chalcopyrite zinc germanium diarsenide
functional: revTPSS
bulk modulus: 65 GPa

kosmochlor (CrNaSi2O6)
functional: revPBE+D3
remark: in its own antiferromagnetic order
net spin moment: 0.0 μB per atom

columbium
functional: PBE
elastic stiffness c33: 246 GPa
elastic stiffness c44: 16.6 GPa
elastic stiffness c66: 16.6 GPa
experiment: C44 = 29 GPa (bcc, single crystal, 300 K, adiabatic)

CaTi2O4-type magnesium chromite
functional: RPBE
site-resolved spin magnetic moment of Cr: 2.32 Bohr magnetons
experiment: MgCr2O4 (phase not stated): ordered moment = 2.63 μB (for Cr, 4.2 K)

PbFCl-type strontium chloride fluoride
functional: B3LYP
theoretical minimum direct band gap: 7.68 eV

SrMn2As2 (P-3m1)
functional: LDA
cell length a: 3.997 Å
lattice parameter c: 7.107 Å
experiment: a = 4.296, c = 7.3 Å (trigonal CaAl2Si2-type, 300 K, hexagonal setting, powder XRD Rietveld)

Co3YB2 (P6/mmm, no. 191)
functional: r2SCAN+D4
cell length a: 5.017 Å
lattice parameter c: 2.933 Å
experiment: a = 5.033, c = 3.037 Å (polycrystal, powder XRD)

AuCu3-type Pt3Y, on the r2SCAN structure
functional: RPA
crystal cohesive energy: 6.31 eV per atom